Computed values

Crystal	Space group	System	Functional	Volume per atom [Å^3/atom]	experiment
Mg2Sc2O5	P63/mmc	-1.5% uniaxial strain along [1-100]	PBEsol	12.1	-
AsCl6Li2Rb	R-3	-	mBEEF	27.7	-
SrGaSiH	P3m1	-1.2% biaxial strain in the (10-10) plane	HSE06	18.4	unstrained SrGaSiH (P3m1): volume 19.00 Å³/atom (diffraction)
AsBa2SbSi	P2_1/m	-	PBEsol	33.7	-